Computed values

Mg2Sr2SiGe (space group No. 51) was studied in r2SCAN, where its atomic volume equals 26 Å³/atom.
Within LDA, AlAuTi2 (space group No. 139) is found to have an enthalpy of formation of -0.5 eV per atom.
Within r2SCAN+D3(BJ), C7H8S (space group P21) is found to have a mean first-shell distance ⟨R⟩ for the S site of 1.348 Å.
Ga2Al2PSb3 (space group P1) (P1 order with 42% unlike pairs) was studied in PET-OMAD-S+D3(BJ) (machine-learned potential), where its atomic volume equals 26 Å³/atom.
Mo2AgLuO8 (space group No. 164) was studied in HSE06, where its atomic volume equals 17 Å³/atom.
ZnS (space group No. 194) was studied in PBEsol, where its strong-absorption edge at α = 10 × 10⁴ cm⁻¹ equals 3.002 eV, its reflectivity at 589 nm equals 20.57 %, its refractive index at 589 nm equals 2.660, its optical extinction coefficient at a wavelength of 589 nm equals 0.036, its refractive index at 193 nm equals 2.181 and its optical extinction coefficient at a wavelength of 193 nm equals 1.900. As measured, ZnS (F-43m) has a refractive index of 2.2653 (at 2000 nm, minimum deviation in a prism).
Cr2VTi2N5 (space group No. 160) was studied in r2SCAN (remark: doubtful), where its DOS within ~0.2 eV of E_F equals 0.413 states/eV per atom, its electron spin polarization in an energy window around E_F equals -37.37 % and its maximum local spin moment equals 2.583 μ_B.
Ba2C3 (space group No. 58) was studied in r2SCAN, where its m_e* equals 0.87 m_0.